At the PBEsol level, ordered Si0.5Ge0.5 [P3m1] (+3% biaxial (0001) strain at constant perpendicular cell length) shows a mean distance to the nearest neighbour of 2.422 Å, a shortest distance from Si to its first shell of neighbours of 2.366 Å and a longest distance from Si to its first shell of neighbours of 2.459 Å.

At the PBE level, ordered Sn0.5GeSi1.5N4 [C2] (under biaxial strain of -0.8% in the (001) plane) shows an energy relative to the unstrained cell of 2.154 meV/atom and a mean in-plane stress, positive in tension of -3.358 GPa.

According to LDA, NbVSe4 [P-6m2] (under biaxial strain of -0.8% in the (0001) plane) has a density of states within about 0.2 eV of the Fermi level of 0.781 states/eV per atom, a spin polarisation near the Fermi level of -14.25 % and a largest spin moment on one atom of 0.684 μB.

At the PBE level, Ni2Si [I4/mmm] shows a volume of 12.5 Å³/atom. In the lab, Ni2Si (P63/mmc) shows a volume of 10.51 Å³/atom (diffraction).

According to PBE, Ti2P [P-62m] has a density of 4.741 g/cm³, a mean distance to the nearest neighbour of 2.526 Å, a lattice constant a of 6.620 Å, a lattice constant c of 3.507 Å and a mean distance from the Ti site to its first shell of neighbours of 2.713 Å. In experiments on it, a = 6.715, c = 3.462 Å (Fe2P type). In experiments on Ti2P (phase not stated), the density is 4.67 g/cm³ (X-ray).

According to PBE+D3(BJ), InTe [Fm-3m] has a formation energy of -0.30 eV/atom. In the lab, InTe (I4/mcm) shows a formation enthalpy of -17.2 kcal/mol (298 K).

According to MACE-MPA-0 (machine-learned potential), SnZnCu2S4 [Pmn21] has a volume of 20.4 Å³/atom. Measurements on SnZnCu2S4 (I-4) find a volume of 20.02 Å³/atom (293 K, diffraction).

According to PBEsol, cubic ReO3 [Pm-3m] (remark: without LO-TO splitting) has a highest zone-center phonon of 719 cm-1.

According to PBE, ordered Sn0.2Si0.8C [P3m1] (-2% uniaxial deformation along [1-100]) has a mean transverse strain of 0.331 %.

At the PET-MAD-S 1.6 (machine-learned potential) level, TaMo [Pm-3m] (on the lattice of WMo) shows a longitudinal speed of sound in a polycrystal of 4.740 km/s, a transverse speed of sound in a polycrystal of 2.403 km/s and an elastic Debye temperature of 318.8 K.

According to PBE, Pd6TiGe3Si3 [P3m1] (remark: not the ground state) has a volume of 15.9 Å³/atom.

According to PET-OMat-S (machine-learned potential), Pb2CGe [P-4m2] (+2.25% [001]/[100] shear strain) has an energy relative to the unstrained cell of 1.066 meV/atom and a shear stress of 0.588 GPa.

At the PBE level, CaTiO2S [P4/mmm] shows an elastic constant C33 of 163.1 GPa, an elastic constant C44 of 43.31 GPa, a Poisson's ratio (Hill average) of 0.248, a longitudinal speed of sound in a polycrystal of 8.002 km/s, a transverse speed of sound in a polycrystal of 4.634 km/s and an elastic Debye temperature of 620.7 K.

According to PBEsol, ordered Ga0.5Al0.5As [P3m1] has a lattice constant a of 4.000 Å, a lattice constant c of 13.16 Å, a density of 4.490 g/cm³ and a mean distance to the nearest neighbour of 2.453 Å.

At the WC level, NiFeMn4B4 [C2/m] (remark: doubtful: it includes the strain energy of another functional's geometry) shows a formation energy of -0.34 eV/atom.

At the revPBE+D3(BJ) level, CsLi6BiO6 [R-3m] shows a computed smallest direct gap of 1.588 eV.

At the MACE-MPA-0 (machine-learned potential) level, Hf2MoWSi8 [C222] shows a volume of 14.8 Å³/atom.

According to PBE, ordered Pb3Hg0.5Zn0.5Se4 [P2/m] (remark: doubtful) has a hole mass (harmonic mean over directions) of 0.500 m_e.

According to RPBE, Mo7Nb [C2/m] has a density of states within about 0.2 eV of the Fermi level of 0.579 states/eV per atom.

According to HSE06@PBE, NaH2OCl [Cmcm] (at 3 GPa) has a computed smallest direct gap of 7.045 eV.

At the PBEsol level, Sc2O2Se [I4/mmm] (at 5 GPa) shows a volume of 13.8 Å³/atom.

At the r²SCAN level, diamond (C) shows a computed band gap of 4.36 eV. When C (Fd-3m) is measured, the band gap is 5.5 eV (diamond, 300 K).

At the PBEsol level, PdCs2C2 [P-3m1] shows a lowest optical phonon at the zone centre (negative if imaginary) of 26.43 cm⁻¹, a mean electronic relative permittivity of 5.392 and a long-wavelength refractive index (mean over directions) of 2.322.

At the PBEsol level, ordered Hf0.25Ti0.75Si2 [Amm2] shows a volume of 14.4 Å³/atom.